First-principles data

[revPBE+D3(BJ)] CdO, (001) film, about 12 Å thick, with Zn for the outermost Cd (remark: doubtful): work function = 5.8 eV
[revPBE] rhombohedral titanium tungsten carbide (TiWC2) (space group R-3m), (11-20) face, slab thickness = 4.5 Å: work function = 4.1 eV
[DFT-LDA] Sn (space group P63/mmc), (0001) surface, 15.4 Å film, hydrogen-capped: work function = 4.5 eV
[r²SCAN] LaAu2 (space group P6/mmm), (10-11) surface, 10.8 Å film: work function = 3.2 eV
[RPBE] cubic intermetallic TiCo2Hg (space group Fm-3m), (110) face, slab thickness = 6.4 Å: work function = 3.7 eV
[GGA-PBEsol] AuCd-type MoIr, (001) face, slab thickness = 4.8 Å: work function = 5.3 eV
[WC] Mo, (110)-oriented slab, slab thickness of about 9 Å: work function = 4.7 eV
[GGA-PBEsol] rhombohedral Ti2CN (space group R-3m), (10-10) face, slab thickness = 5.2 Å: work function = 4.0 eV
[GGA-PBEsol] 1T-TaS2, free-standing 2D crystal, 1-layer: work function = 5.1 eV [measured: TaS2 (P-3m1): work function = 5.2 eV]
[GGA-PBEsol] intermetallic AuCuSn2, (10-10)-oriented slab, slab thickness of about 7 Å: work function = 4.3 eV
[GGA-PBE] TaNb2C3 (space group P-3m1), (10-10) surface, 8.2 Å film: work function = 4.1 eV
[r²SCAN] tetragonal Ti2ZrCN2 (space group I4/mmm), (110) face, slab thickness = 4.4 Å: work function = 2.6 eV
[r²SCAN] monoclinic Ta3Ge5Si (space group C2), (001) face, slab thickness = 20.1 Å: work function = 4.4 eV
[WC] HfCoNiSi2 (space group I-4m2), (100) surface, 7.4 Å film: work function = 4.5 eV
[GGA-PBEsol] orthorhombic hafnium titanium silicide (HfTiSi2) (space group Pmc2_1), (010) face, slab thickness = 15.3 Å: work function = 4.0 eV
[rev-vdW-DF2] tetragonal hafnium zirconium nitride (HfZrN2) (space group I4_1/amd), (001) face, slab thickness = 4.6 Å: work function = 3.1 eV
[DFT-LDA] monoclinic NbWS2Te2 (space group Cm), free-standing 2D crystal, 1-layer (remark: doubtful): work function = 5.1 eV
[GGA-PBE] fluorite-type PtAl2 (space group Fm-3m), (111) face, slab thickness = 10.2 Å: work function = 4.3 eV
[HSE] tantalum nitride (TaN), (10-10)-oriented slab, thickness of about 8 Å, with substitution of the outermost Ta by Hf (remark: doubtful: this k-mesh is coarse for a metal): work function = 3.7 eV
[GGA-PBEsol] monoclinic CoNiGeSi (space group P2_1), (100) face, slab thickness = 4.6 Å: work function = 4.8 eV
[RPBE] NiRu (space group P4/mmm), (110) surface, 9.0 Å film: work function = 4.5 eV
[GGA-PBEsol] monoclinic intermetallic Ru2PtNi (space group C2/m), (010) face, slab thickness = 8.1 Å: work function = 4.9 eV
[GGA-PBE] NaCl-type YBi, (001) face, slab thickness = 15.8 Å: work function = 4.0 eV
[DFT-LDA] cubic intermetallic Sc2ZnAl (space group Fm-3m), (110) face, slab thickness = 9.4 Å: work function = 4.0 eV